First-principles data

* In2GaAlP4 (P-4m2): PET-OMAD-S (machine-learned potential) (remark: without LO-TO splitting) maximum zone-center phonon frequency (no LO-TO splitting) 420 cm^-1
* Ag2Lu2Sr3O5Se2 (I4/mmm, No. 139): SevenNet-l3i5 (machine-learned potential) (remark: without LO-TO splitting) maximum zone-center phonon frequency (no LO-TO splitting) 695 cm^-1
* K5ClI4 (Immm): DFT-PBEsol (remark: without LO-TO splitting) maximum zone-center phonon frequency (no LO-TO splitting) 143 cm^-1
* AgLaMgNa (F-43m, No. 216): PET-MAD-S 1.6 (machine-learned potential) (remark: without LO-TO splitting) maximum zone-center phonon frequency (no LO-TO splitting) 200 cm^-1
* CoCuAl (I4mm): PET-OMat-S (machine-learned potential) (remark: without LO-TO splitting) maximum zone-center phonon frequency (no LO-TO splitting) 312 cm^-1
* SeTe2 (P1, No. 1), +1% biaxial strain in (001), no Poisson relaxation: rVV10 (remark: without LO-TO splitting) maximum zone-center phonon frequency (no LO-TO splitting) 155 cm^-1
* PtK2Se2 (Immm, No. 71), strained +2.25% in shear between [100] and [010]: DFT-PBEsol (remark: without LO-TO splitting) maximum zone-center phonon frequency (no LO-TO splitting) 221 cm^-1
* IrV7 (I4/mmm, No. 139): PET-OMat-S (machine-learned potential) (remark: without LO-TO splitting) maximum zone-center phonon frequency (no LO-TO splitting) 303 cm^-1
* In6CdZn2W3 (Fmmm, No. 69): DFT (r2SCAN) (remark: without LO-TO splitting) maximum zone-center phonon frequency (no LO-TO splitting) 210 cm^-1
* Ca3AsBrCl2 (P4/mmm), on the lattice of Ca3SbBrCl2: r2SCAN+D4 (remark: without LO-TO splitting) maximum zone-center phonon frequency (no LO-TO splitting) 205 cm^-1
* RuLu2LiO6 (P2_1/c, No. 14), uniaxial ε_[010] = -2.4%, ε_⊥ = 0: DFT (r2SCAN) (remark: without LO-TO splitting) maximum zone-center phonon frequency (no LO-TO splitting) 705 cm^-1
* AlNiPSe (R3m, No. 160): DFT (LDA) (remark: without LO-TO splitting) maximum zone-center phonon frequency (no LO-TO splitting) 452 cm^-1
* Cu2Be (I4/mmm, No. 139): DFT-PBEsol (remark: without LO-TO splitting) maximum zone-center phonon frequency (no LO-TO splitting) 464 cm^-1
* SrNi (P63/mmc), on the lattice of BaNi: HSE03 (remark: without LO-TO splitting) maximum zone-center phonon frequency (no LO-TO splitting) 223 cm^-1
* infinite-layer CuSrO2, strained +4.5% in shear between [110] and [001]: DFT-PBEsol (remark: without LO-TO splitting) maximum zone-center phonon frequency (no LO-TO splitting) 518 cm^-1 [expt.: unstrained CuSrO2 (Cmcm): highest zone-centre phonon 580 cm⁻¹ (single crystal, polarized far-infrared reflectivity fit)]
* Sn4GeTe5 (I4, No. 79): SevenNet-l3i5 (machine-learned potential) (remark: without LO-TO splitting) maximum zone-center phonon frequency (no LO-TO splitting) 123 cm^-1
* AgCs2Br (P4/mmm, No. 123): DFT-PBEsol (remark: without LO-TO splitting) maximum zone-center phonon frequency (no LO-TO splitting) 74 cm^-1
* AuPdCa2 (Fm-3m, No. 225): DFT-PBEsol (remark: without LO-TO splitting) maximum zone-center phonon frequency (no LO-TO splitting) 215 cm^-1
* cesium silver bismuth chloride double perovskite (Fm-3m, No. 225), -1.6% biaxial strain parallel to (001): r2SCAN+D3(BJ)-ATM (remark: without LO-TO splitting) maximum zone-center phonon frequency (no LO-TO splitting) 293 cm^-1 [expt.: unstrained Cs2AgBiCl6 (Fm-3m): highest zone-centre phonon 282 cm⁻¹ (powder, Raman)]
* In4TeSe2S (Cm), -4.5% biaxial strain in the (100) plane: r2SCAN+D3(BJ) (remark: without LO-TO splitting) maximum zone-center phonon frequency (no LO-TO splitting) 295 cm^-1
* Sr2KNSe (P4/mmm, No. 123): PET-OMAD-S (machine-learned potential) (remark: without LO-TO splitting) maximum zone-center phonon frequency (no LO-TO splitting) 353 cm^-1
* Zr2Lu2S7 (Fd-3m, No. 227): DFT-PBEsol (remark: without LO-TO splitting) maximum zone-center phonon frequency (no LO-TO splitting) 407 cm^-1
* In2Al3N5 (I-4m2), on the lattice of In2Ga3N5: PET-OMat-S+D3(BJ) (machine-learned potential) (remark: without LO-TO splitting) maximum zone-center phonon frequency (no LO-TO splitting) 700 cm^-1
* CoB (Pnma), -1.6% biaxial strain in the (001) plane: DFT (r2SCAN) (remark: without LO-TO splitting) maximum zone-center phonon frequency (no LO-TO splitting) 776 cm^-1
* Cu3AuPd2 (P4/mmm, No. 123): DFT-PBEsol (remark: without LO-TO splitting) maximum zone-center phonon frequency (no LO-TO splitting) 221 cm^-1
* K2SiH6 (P-3m1): DFT (r2SCAN) (remark: without LO-TO splitting) maximum zone-center phonon frequency (no LO-TO splitting) 1823 cm^-1 [expt.: K2SiH6 (Fm-3m): highest zone-centre phonon 1739 cm⁻¹ (powder, Raman)]
* RbWF6 (R-3): DFT (r2SCAN) (remark: doubtful; without LO-TO splitting) maximum zone-center phonon frequency (no LO-TO splitting) 688 cm^-1
* Sc4S3O3 (C2, No. 5), constrained to the Ti4S3O3 lattice: PET-OMat-S (machine-learned potential) (remark: without LO-TO splitting) maximum zone-center phonon frequency (no LO-TO splitting) 708 cm^-1
* AlMn2Ge (I4mm, No. 107), under uniaxial strain of +1% in the [110] direction: SevenNet-l3i5 (machine-learned potential) (remark: without LO-TO splitting) maximum zone-center phonon frequency (no LO-TO splitting) 414 cm^-1
* AuZn (Pm-3m), on the lattice of AuCu: hybrid DFT (HSE06) (remark: without LO-TO splitting) maximum zone-center phonon frequency (no LO-TO splitting) 167 cm^-1
* Zn4FeMn (P4/mmm, No. 123): hybrid DFT (HSE06) (remark: without LO-TO splitting) maximum zone-center phonon frequency (no LO-TO splitting) 220 cm^-1
* CsBrF2 (R-3m, No. 166): PET-MAD-S 1.6 (machine-learned potential) (remark: without LO-TO splitting) maximum zone-center phonon frequency (no LO-TO splitting) 456 cm^-1